DFT results

Compound	Symmetry	System	Functional	Remark	Cell volume per atom [A^3/atom]	measured
PbGe	F-43m	-1.6% uniaxial strain along [111]	PET-OMAD-S (machine-learned potential)	-	31.4	-
GeSiS<sub>4</sub>	#82	+1.5% [001] uniaxial strain	PBE+D3	-	23.0	-
MgZnO<sub>2</sub>	#123	+0.75% biaxial strain parallel to (001)	rigid-ion Morse (force field)	-	9.4	-
Zn3SSeTe	Cm, monoclinic	-2.4% uniaxial strain along [010]	GGA-PBE	-	23.8	-
HfZrS4	P-3m1	+0.8% biaxial strain in the (0001) plane	PBE+D3(BJ)	-	21.9	-
GaVS<sub>4</sub>	#65	-	LDA	-	18.1	-
Cd<sub>3</sub>ZnSe<sub>4</sub>	#8	+1% biaxial strain parallel to (010)	GGA-PBEsol	-	27.0	-
ZrZnSi	#189	-	r²SCAN	-	16.5	-
rutile hafnium dioxide	-	+3.6% [100] uniaxial strain	PET-OMAD-S+D3(BJ) (machine-learned potential)	-	12.3	unstrained HfO2 (P21/c): volume = 11.53 Å³/atom (diffraction)
TlAl<sub>7</sub>	#166	-	PET-MAD-S 1.6 (machine-learned potential)	-	18.0	-
PrFe<sub>3</sub>Ge<sub>2</sub>	#191	-	GGA-PBE	-	16.0	-
Cd<sub>6</sub>S<sub>3</sub>Se<sub>2</sub>Te	#8	-	PET-OMat-S (machine-learned potential)	-	29.0	-
AlNi	#166	-	GGA-PBEsol	-	12.2	AlNi (Pm-3m): volume = 11.96 Å³/atom (diffraction)
Al<sub>3</sub>InN<sub>4</sub>	#186	+2% biaxial strain parallel to (0001)	PET-OMat-S (machine-learned potential)	-	12.2	-
copper zinc tin selenide	#121	-1.6% [100] uniaxial strain	PET-MAD-S 1.6+D3(BJ) (machine-learned potential)	-	22.7	unstrained Cu2ZnSnSe4 (I-42m): volume = 22.93 Å³/atom (diffraction)
YSc<sub>6</sub>N<sub>7</sub>	#166	-1% biaxial strain parallel to (0001)	PET-OMat-S (machine-learned potential)	-	11.8	-
KBiZr<sub>2</sub>O<sub>6</sub>	#225	-	PET-MAD-S 1.6 (machine-learned potential)	-	14.1	-
BeAl	#187	at 8 GPa	r²SCAN	-	11.8	-
CoNi<sub>3</sub>Ge<sub>2</sub>Si<sub>2</sub>	#25	-3.6% [010] uniaxial strain	GGA-PBEsol	-	12.0	-
GeSi<sub>5</sub>	#10	-	SevenNet-0 (machine-learned potential)	-	20.9	-
NbAs	I41md	+3% uniaxial strain along [100]	GGA-PBEsol	-	17.3	unstrained NbAs (I41md): volume = 17.39 Å³/atom (diffraction)
Ni<sub>4</sub>GeSi<sub>3</sub>	#4	-1.5% biaxial strain parallel to (001)	GFN1-xTB (tight binding)	doubtful: it relaxed to a cell whose proportions differ from the given one's by over 8%	13.7	-
ZrTiCu<sub>2</sub>	#38	+0.8% biaxial strain parallel to (100)	GGA-PBEsol	-	15.7	-
ReMoO<sub>6</sub>	#74	at 4.5 GPa	rev-vdW-DF2	-	13.3	-